First-principles data

With DFT-r2SCAN, we obtain for Ba₃Mg₂Cu₂Sb₄ [P-3m1] a Debye temperature (elastic) of 250.7 K.

With PET-OMAD-S+D3(BJ) (machine-learned potential), we obtain for C₈H₂₀Cu₂I₂N₄S₄ [P-1] (biaxial ε_∥ = +1.5%, (010) plane) a volume per atom of 11 Å³ per atom. In experiments on unstrained C8H20Cu2I2N4S4 (P-1), the volume is 12.75 Å³/atom (296 K, diffraction).

Calculations on SmRuGe [P4/nmm] with DFT-r2SCAN yield an electronic density of states near the Fermi level (within about 0.2 eV) of 1.243 states/eV per atom, a spin polarisation near the Fermi level of 78.62 % and a max. atomic spin moment m_s of 5.390 Bohr magnetons.

Calculations on Cu₂MnHfS₄ [I-42m] (biaxial ε_∥ = +1%, (010) plane) with PET-OMat-S (machine-learned potential) yield a strain energy of 1.287 meV per atom and an average of the two in-plane principal stresses (tension taken as positive) of 1.016 GPa.

With MACE-MPA-0 (machine-learned potential), we obtain for MnNi₂In₃ [P4/mmm] an elastic constant C44 of 52.60 GPa, a largest normal-mode wavenumber at the simulation cell's Brillouin-zone center of 164.5 1/cm, a ν_H of 0.360, a longitudinal acoustic velocity (polycrystalline average) of 3.894 km s⁻¹, a speed of sound (shear waves, polycrystal) of 1.823 km s⁻¹ and a Debye temperature (elastic) of 240.6 K.

Calculations on Hf₄CoSe₈ [C2/m] with DFT-PBEsol yield a net spin moment of 0.1 μB per atom.

With PET-MAD-S 1.6+D3(BJ) (machine-learned potential), we obtain for α-CO a volume per atom of 21 Å³ per atom.

Calculations on Sn₂Si₄C₃Ge₃ [Pmm2] (+2% biaxial strain in (010), no Poisson relaxation) with DFT-r2SCAN (remark: doubtful: the gap is so narrow that the bands may be crossed or inverted) yield a calculated direct gap E_g,dir of 0.172 eV.

With DFT-PBEsol, we obtain for SnPb2Si13 [P-42m] a volume per atom of 23 Å³ per atom.

With DFT-r2SCAN, we obtain for InGa₃As₃P [R3m] a calculated direct gap E_g,dir of 0.818 eV.

With MACE-MPA-0 (machine-learned potential), we obtain for Hf2V3Mo2 [R-3m] an E_f of 0.1 eV/atom.

With EAM (force field), we obtain for Ta₅Al [C2/m] (at p = 3 GPa) (remark: doubtful: it relaxed to a cell whose proportions differ from the given one's by over 8%) a volume per atom of 18 Å³ per atom.

Calculations on B₇N₃As₂Sb₂ [R3m] with DFT-PBEsol yield a volume per atom of 11 Å³ per atom.

Calculations on RhPt₈ [I4/mmm] with HSEsol yield an electronic density of states near the Fermi level (within about 0.2 eV) of 1.457 states/eV per atom.

Calculations on CuPd₄In [Cmmm] with DFT-PBEsol yield a Debye temperature (elastic) of 300.4 K.

With r2SCAN+D3(BJ), we obtain for Hf₄Se₇Te [P3m1] a crystal density of 7.457 g cm⁻³, a mean nearest-neighbour (NN) spacing of 2.684 Å, an a of 3.774 Å, a c of 25.17 Å and a mean distance d_avg of the 6 nearest atoms from the Hf site of 2.694 Å.

Calculations on Cs₂SbF₆ [Fm-3m] with DFT-PBEsol yield a longitudinal acoustic velocity (polycrystalline average) of 2.211 km s⁻¹, a speed of sound (shear waves, polycrystal) of 1.104 km s⁻¹ and a Debye temperature (elastic) of 132.4 K.

Calculations on W₃TaB₄ [Amm2] with DFT-r2SCAN yield an a of 6.209 Å, a b-axis length of 3.195 Å, a c of 8.527 Å, a crystal density of 15.23 g cm⁻³, a mean nearest-neighbour (NN) spacing of 2.098 Å and a shortest W nearest-neighbour distance of 2.324 Å.

Calculations on MgHg₇Te₈ [I-42m] with DFT-r2SCAN yield an E_f of -0.3 eV/atom.

Calculations on CuAl2-type Cr₂B (uniaxial [001] strain of +1%) with DFT-PBEsol yield a R(589 nm) of 59.78 %, a n(589 nm) of 3.679, an imaginary refractive index (589 nm) of 3.834, a n(193 nm) of 1.272 and an imaginary refractive index (193 nm) of 2.379.

With rVV10, we obtain for AsSe₂ [R-3m] (remark: doubtful: it relaxed to a cell whose proportions differ from the given one's by over 8%) a volume per atom of 24 Å³ per atom.

Calculations on Nb₂CrN₃ [I4/mmm] with PET-OMat-S (machine-learned potential) yield an E_f of -0.8 eV/atom.

Calculations on Nb₂WCo₄Ag [Pmmm] with PET-OMat-S (machine-learned potential) (remark: without LO-TO splitting) yield a highest-frequency Γ mode without LO–TO splitting of 228 1/cm.

With DFT-PBEsol, we obtain for KInCl₃ [R3] an average electron effective mass of 0.54 mₑ.

Calculations on Mn6O [P-31m] (-2.25% uniaxial strain along [11-20]) with PBEsol+DMFT yield a maximum dynamically screened moment of a d shell in the paramagnetic state of 0.638 Bohr magnetons, a maximum instantaneous local moment of a d shell of 2.174 Bohr magnetons and a quasi-particle mass in units of the bare band mass of 1.833.

With SevenNet-l3i5 (machine-learned potential), we obtain for Ta₂MoPd₉ [P4/mmm] an elastic constant C44 of 58.83 GPa, a ν_H of 0.370, a longitudinal acoustic velocity (polycrystalline average) of 4.529 km s⁻¹, a speed of sound (shear waves, polycrystal) of 2.056 km s⁻¹ and a Debye temperature (elastic) of 276.2 K.

With r2SCAN+rVV10, we obtain for Sr₃Mg₂Cu₂As₄ [P-3m1] a volume per atom of 23 Å³ per atom.

Calculations on Sn₈Ge₃Pb₅ [Pm] with DFT-PBEsol yield a volume per atom of 34 Å³ per atom.

Calculations on Ga2SiSe [I-42d] (+4.5% shear strain between [100] and [001]) with DFT-HSE06 yield a photon energy at which the absorption coefficient reaches 10 μm⁻¹ of 2.478 eV, a R(589 nm) of 33.18 %, a n(589 nm) of 3.709, an imaginary refractive index (589 nm) of 0.170, a n(193 nm) of 1.764 and an imaginary refractive index (193 nm) of 2.646.

Calculations on LiAg₂MoO₃F₃ [R3] (fixed Na₂LiMoO₃F₃ cell) with DFT-PBEsol yield a calculated direct gap E_g,dir of 2.004 eV.

With SevenNet-0 (machine-learned potential), we obtain for Mg₃Y₄Co₂ [P2/m] (uniaxial [100] strain of +1.5%) a strain energy of 0.684 meV per atom and a stress along the uniaxial loading direction (positive for tension) of 0.595 GPa.

With DFT-HSE06, we obtain for Sr₃V₂O₈ [C2/m] a crystal density of 4.437 g cm⁻³, a mean nearest-neighbour (NN) spacing of 1.878 Å, an a of 9.774 Å, a b-axis length of 5.642 Å, a c of 7.439 Å and a ∠(a, c) of the conventional cell of 116.0 deg.